tetragonal AgCuBeGeS4 (I-4) by HSE06 hybrid DFT -> average volume per atom 18.6 Å^3/atom
Li2TiF6 (P-31m) by mBEEF -> average volume per atom 10.0 Å^3/atom; vs expt.: Li2TiF6 (P42/mnm): volume 10.64 Å³/atom (diffraction)
rhombohedral CdB2PbO6 (R-3) by r2SCAN meta-GGA -> average volume per atom 11.3 Å^3/atom
tetragonal ZnCuAgGeTe4 (I-4), (001)-plane biaxial strain: -0.75% by r2SCAN meta-GGA -> average volume per atom 28.7 Å^3/atom
orthorhombic hafnium indium nitride Hf3InN (Pmmm) by DFT (PBEsol) -> average volume per atom 17.6 Å^3/atom
Fe2CoPd (C2/m) by EAM (force field) -> average volume per atom 12.5 Å^3/atom
monoclinic Zn3CdSeTe2S (Pm) by DFT (PBEsol) -> average volume per atom 25.6 Å^3/atom
CoTe5 (P2/m) by HISS (remark: doubtful: it relaxed to a cell whose proportions differ from the given one's by over 8%) -> average volume per atom 29.5 Å^3/atom
L12 Pd3Fe, under 2.5 GPa by MS-PBEl -> average volume per atom 14.1 Å^3/atom
hexagonal rubidium scandium sulfide RbScS2 (P6_3/mmc) by PET-OMAD-S+D3(BJ) (machine-learned potential) -> average volume per atom 22.5 Å^3/atom; vs expt.: RbScS2 (R-3m): volume 23.98 Å³/atom (293 K, diffraction)
tetragonal Ba-Pt-Zn compound BaPt2Zn2 (I4/mmm) by SevenNet-0 (machine-learned potential) -> average volume per atom 21.3 Å^3/atom
rhombohedral InMgCaNaBr6 (R3) by r2SCAN+SOC -> average volume per atom 30.9 Å^3/atom
CoAlSi (P21/m) by MACE-MPA-0 (machine-learned potential) -> average volume per atom 13.7 Å^3/atom
L12 ZrRh3 (Pm-3m), +2.4% biaxial strain in the (111) plane by HSE03 -> average volume per atom 15.5 Å^3/atom; vs expt.: unstrained ZrRh3 (Pm-3m): volume 14.68 Å³/atom (diffraction)
hexagonal SiSn (P6_3mc) by DFT (PBEsol) -> average volume per atom 26.9 Å^3/atom
NbFeIr6 (P-6m2) by DFT (PBEsol) (remark: not the ground state) -> average volume per atom 14.1 Å^3/atom
monoclinic hafnium zirconium boride HfZr2B2 (C2/m) by HSE12s -> average volume per atom 16.9 Å^3/atom
tetragonal cesium vanadium oxide Cs3VO4 (I-42m) by PET-MAD-S 1.6 (machine-learned potential) -> average volume per atom 25.7 Å^3/atom
tetragonal niobium oxide NbO (P4/nmm) by r2SCAN meta-GGA -> average volume per atom 11.6 Å^3/atom; vs expt.: NbO (Pm-3m): volume 12.44 Å³/atom (diffraction)
rhombohedral Al4InAs4Sb (R3m) by PET-MAD-S 1.6+D3(BJ) (machine-learned potential) -> average volume per atom 24.9 Å^3/atom
tetragonal Bi3O4I (P4/mmm) by r2SCAN meta-GGA -> average volume per atom 19.3 Å^3/atom
MgYPdCu (F-43m) by DFT (PBEsol) -> average volume per atom 18.2 Å^3/atom
rhombohedral scandium aluminum nitride Sc3AlN4 (R-3m) by DFT (PBEsol) -> average volume per atom 10.4 Å^3/atom
orthorhombic copper tin sulfide Cu2SnS3 (Imm2), (001)-plane biaxial strain: -1% by HISS -> average volume per atom 20.0 Å^3/atom; vs expt.: unstrained Cu2SnS3 (Cc): volume 20.11 Å³/atom (diffraction)
trigonal potassium tin arsenide KSnAs (P3m1) by PET-MAD-S 1.6 (machine-learned potential) -> average volume per atom 31.5 Å^3/atom; vs expt.: KSnAs (P63mc): volume 31.13 Å³/atom (diffraction)
monoclinic silver niobium oxide AgNb3O8 (C2/c) by MACE-MPA-0+D3(BJ) (machine-learned potential) -> average volume per atom 12.8 Å^3/atom; vs expt.: AgNb3O8 (Ibam): volume 11.16 Å³/atom (diffraction)
trigonal ReTiSSe3 (P3m1) by r2SCAN+D3(BJ) -> average volume per atom 20.3 Å^3/atom
rhombohedral barium yttrium telluride BaYTe2 (R-3m) by r2SCAN meta-GGA -> average volume per atom 35.3 Å^3/atom
trigonal TlAgGeCl6 (P312) by SevenNet-l3i5 (machine-learned potential) -> average volume per atom 30.2 Å^3/atom
cubic Ti-Nb-Mo compound TiNb2Mo (Fm-3m) by OFR2 -> average volume per atom 16.7 Å^3/atom
Rb2NaMgF6 (Fm-3m) by DFT (PBEsol) -> average volume per atom 15.2 Å^3/atom
9R-ZnS by DFT-LDA -> average volume per atom 18.7 Å^3/atom; vs expt.: ZnS (16-layer polytype, P63mc): volume 19.78 Å³/atom (diffraction)